Q: What does DFT-LDA give for thiospinel CuTi<sub>2</sub>S<sub>4</sub> (-1% biaxial strain in the (001) plane) (remark: doubtful)?
A: The density of states within about 0.4 eV of the Fermi level is 0.442 states/eV per atom.

Q: What does r²SCAN give for intermetallic MoGa<sub>2</sub> (space group P6<sub>3</sub>/mmc, no. 194)?
A: The density of states within about 0.4 eV of the Fermi level is 0.559 states/eV per atom.

Task: estimate the revPBE result for covellite CuS (space group P6<sub>3</sub>/mmc, no. 194) (+3.6% uniaxial strain along [0001]).
Answer: density of states within about 0.4 eV of the Fermi level 0.317 states/eV per atom, energy relative to the unstrained cell 9.225 meV/atom and uniaxial stress, positive in tension 4.302 GPa

Q: What does DFT-LDA give for PtNi3Si4 (space group Pmc21)?
A: The density of states within about 0.4 eV of the Fermi level is 0.276 states/eV per atom.

Task: estimate the GGA-PBE result for intermetallic IrCo (space group R-3m, no. 166) (-2.4% biaxial strain in the (11-20) plane, other dimensions held).
Answer: density of states within about 0.4 eV of the Fermi level 1.221 states/eV per atom and largest spin moment on one atom 1.343 μB

Q: What does r²SCAN+D3(BJ) give for Ge<sub>4</sub>Si<sub>5</sub>C<sub>3</sub> (space group P3m1, no. 156) (at 6 GPa) (remark: doubtful)?
A: The density of states within about 0.4 eV of the Fermi level is 0.128 states/eV per atom.

Task: estimate the r²SCAN result for Mo<sub>2</sub>Cr<sub>2</sub>CN<sub>3</sub> (space group P-6m2, no. 187) (P-6m2 order with 15% unlike pairs).
Answer: density of states within about 0.4 eV of the Fermi level 0.493 states/eV per atom

Task: estimate the TPSS result for intermetallic Co<sub>3</sub>Pd (space group Imm2, no. 44) (no spin) (remark: doubtful).
Answer: density of states within about 0.4 eV of the Fermi level 2.544 states/eV per atom

Task: estimate the DFT-LDA result for Cu4AlVO6 (space group F222).
Answer: density of states within about 0.4 eV of the Fermi level 0.494 states/eV per atom, spin polarisation near the Fermi level 45.06 % and largest spin moment on one atom 0.843 μB

Q: What does DFT-LDA give for Ge<sub>8</sub>Si<sub>7</sub>C (space group Cm, no. 8) (-2.4% uniaxial strain along [001], other dimensions held)?
A: The density of states within about 0.4 eV of the Fermi level is 0.083 states/eV per atom, the energy relative to the unstrained cell is 6.100 meV/atom and the uniaxial stress, positive in tension is -4.142 GPa.

Q: What does r²SCAN give for Ta2NbC3 (space group P-62c) (on the lattice of Ta2NbN3)?
A: The density of states within about 0.4 eV of the Fermi level is 0.523 states/eV per atom.

Q: What does AM05 give for Ni2AlO4 (space group Fd-3m)?
A: The density of states within about 0.4 eV of the Fermi level is 0.517 states/eV per atom, the spin polarisation near the Fermi level is 76.24 % and the largest spin moment on one atom is 1.136 μB.

Task: estimate the r²SCAN result for Si11C (space group Cm).
Answer: density of states within about 0.4 eV of the Fermi level 0.057 states/eV per atom

Task: estimate the revPBE result for ruthenium cobalt platinum silicide (RuCo<sub>2</sub>PtSi<sub>8</sub>) (space group P4/mmm, no. 123).
Answer: density of states within about 0.4 eV of the Fermi level 0.305 states/eV per atom

Q: What does GGA-PBEsol give for hafnium tantalum titanium oxide (HfTaTi<sub>2</sub>O<sub>8</sub>) (space group Pmmm, no. 47) (+1% biaxial strain in the (001) plane, other dimensions held)?
A: The density of states within about 0.4 eV of the Fermi level is 0.447 states/eV per atom, the spin polarisation near the Fermi level is 29.46 %, the largest spin moment on one atom is 0.387 μB, the energy relative to the unstrained cell is 3.919 meV/atom and the mean in-plane stress, positive in tension is 5.883 GPa.

Q: What does PBE+D3(BJ) give for hafnium zirconium niobium selenide (Hf<sub>2</sub>ZrNbSe<sub>8</sub>) (space group P-3m1, no. 164)?
A: The density of states within about 0.4 eV of the Fermi level is 0.269 states/eV per atom.

Task: estimate the GGA-PBEsol result for titanium nickel cobalt silicide (TiNiCo<sub>2</sub>Si<sub>2</sub>) (space group P2<sub>1</sub>/c, no. 14) (+3.6% shear strain between [100] and [010]).
Answer: density of states within about 0.4 eV of the Fermi level 0.749 states/eV per atom, energy relative to the unstrained cell 4.570 meV/atom and shear stress 3.405 GPa

Q: What does r²SCAN give for pyrite-type PdSe<sub>2</sub> (-1.5% biaxial strain in the (111) plane)?
A: The density of states within about 0.4 eV of the Fermi level is 0.544 states/eV per atom.

Q: What does GGA-PBEsol give for titanium molybdenum tin sulfide (TiMo<sub>2</sub>SnS<sub>8</sub>) (space group C2/m, no. 12) (+0.75% uniaxial strain along [100])?
A: The density of states within about 0.4 eV of the Fermi level is 0.472 states/eV per atom, the energy relative to the unstrained cell is 0.293 meV/atom and the uniaxial stress, positive in tension is 0.565 GPa.

Q: What does WC give for hexagonal Laves phase TiFe<sub>2</sub>?
A: The density of states within about 0.4 eV of the Fermi level is 1.260 states/eV per atom, the spin polarisation near the Fermi level is -9.02 % and the largest spin moment on one atom is 0.766 μB.
When it is measured, the ordered moment is 1.4 μB (for Fe, the largest, on the 6h site, at 4 K).

Q: What does GGA-PBEsol give for Fe (space group I4/mmm, no. 139)?
A: The density of states within about 0.4 eV of the Fermi level is 1.317 states/eV per atom and the largest spin moment on one atom is 1.565 μB.
In the lab, Fe (γ (fcc)) shows an ordered moment of 0.7 μB (for Fe, precipitates in fcc copper, 1.5-4.6 K, neutron diffraction).

Task: estimate the GGA-PBE result for titanium carbide (TiC) (space group Immm, no. 71) (on the lattice of TiB).
Answer: density of states within about 0.4 eV of the Fermi level 0.170 states/eV per atom

Q: What does PW91 give for tungsten titanium vanadium oxide (WTi<sub>2</sub>VO<sub>8</sub>) (space group C2/m, no. 12) (+1% biaxial strain in the (010) plane, other dimensions held)?
A: The density of states within about 0.4 eV of the Fermi level is 0.504 states/eV per atom, the spin polarisation near the Fermi level is 46.59 % and the largest spin moment on one atom is 1.785 μB.

Task: estimate the GGA-PBEsol result for titanium vanadium molybdenum nitride (TiVMo<sub>2</sub>N<sub>4</sub>) (space group P-6m2, no. 187).
Answer: density of states within about 0.4 eV of the Fermi level 0.377 states/eV per atom